Computed values

compound, space group, case, theory, result, lab value
Hf1 Nb2 O8 Ti1, #6, pressure: 2 GPa, PET-MAD-S 1.6 (machine-learned potential), atomic volume 11.6 Å3/atom, -
B4 Nb2 Sc1 V1, #1, P1 atomic arrangement with 50% mixed pairs, r2SCAN+rVV10, average DOS within approximately ±0.4 eV of the Fermi level 0.390 states/eV per atom; energy relative to the ordered Amm2 structure -20.03 meV/atom, -
Li2 Ni1 O4 Zr1, #12, uniaxial strain ε = -1.6% along [010], DFT-PBE, m_h* (harmonic average over directions) 1.431 m₀; max. atomic spin moment m_s 1.514 μB; strain energy per atom 2.229 meV/atom; axial stress under uniaxial loading (tensile positive) -4.195 GPa, -
Cd2SSe, -, sheet, DFT (LDA), mean nearest-neighbour (NN) spacing 2.642 angstrom; z_max − z_min of the atomic positions 3.281 angstrom; unit-cell edge length a 3.747 angstrom; unit-cell parameter b 7.487 angstrom; mean Cd-site bond distance (CN = 3) 2.643 angstrom, -
Cu2O, Pn-3m, +4.5% biaxial strain in the (001) plane, DFT-HSE06, calculated E_g (direct) 1.704 eV, "unstrained Cu2O (cuprite, Pn-3m): band gap 2.1 eV"
γ-CuI, F-43m, -, PBE0, calculated bandgap energy 2.91 eV, band gap 2.95 eV
lanthanum monoarsenide, #216, -, PBE+D3, polycrystalline shear modulus in the Voigt-Reuss-Hill approximation 3.26 GPa; isotropic Young's modulus in the Voigt–Reuss–Hill (VRH) scheme 9.54 GPa; ΔE relative to the B1 phase 543.2 meV/atom, -
ZrSe2, Pca21, -, DFT-HSE06, calculated bandgap energy 1.32 eV, ZrSe2 (P-3m1): band gap 1.18 eV